Computed values

rev-vdW-DF2 run on HgZnTe2 [R3m], +2% biaxial strain parallel to (0001) finished: volume = 34 Å³ per atom
PET-OMat-S (machine-learned potential) run on V4P2O [P-6m2] finished: volume = 15 Å³ per atom
DFT (PBEsol) run on Hf5N5O2 [C2/m], uniaxially strained by -1% along [010] finished: volume = 11 Å³ per atom
PW91 run on GaAlN2 [P3m1], -0.75% biaxial strain in the (0001) plane finished: volume = 11 Å³ per atom
DFT (PBE) run on Cs2CdS2O6 [R-3m], at 1.5 GPa finished: volume = 18 Å³ per atom
PET-OMat-S (machine-learned potential) run on AgCu2Bi [F-43m] finished: volume = 18 Å³ per atom
PET-OMat-S (machine-learned potential) run on Hf2Zr [P-3m1], P = 1 GPa finished: volume = 23 Å³ per atom
r2SCAN+rVV10 run on ZrMo3N4 [P-3m1] finished: volume = 10 Å³ per atom
TPSS run on HfN [P63mc] finished: volume = 15 Å³ per atom; vs experiment: HfN (Fm-3m): volume = 11.53 Å³/atom (diffraction)
DFT (r2SCAN) run on In3NAs2 [I-4m2] finished: volume = 23 Å³ per atom
PET-OMat-S (machine-learned potential) run on Ca2BVO6 [R3] finished: volume = 12 Å³ per atom
DFT (PBE) run on InBAlN3 [P3m1] finished: volume = 11 Å³ per atom
DFT (PBE) run on SrTiO3 [P4mm] finished: volume = 12 Å³ per atom; vs experiment: SrTiO3 (Pm-3m): volume = 11.91 Å³/atom (diffraction)
revPBE+D3(BJ) run on CdZn4SSe4 [Imm2] finished: volume = 23 Å³ per atom
MS2 run on Ag [Im-3m] finished: volume = 17 Å³ per atom; vs experiment: Ag (Fm-3m): volume = 17.06 Å³/atom (diffraction)
SevenNet-0 (machine-learned potential) run on Cr2MnP3 [P-3m1] (remark: doubtful: it relaxed to a cell whose proportions differ from the given one's by over 8%) finished: volume = 12 Å³ per atom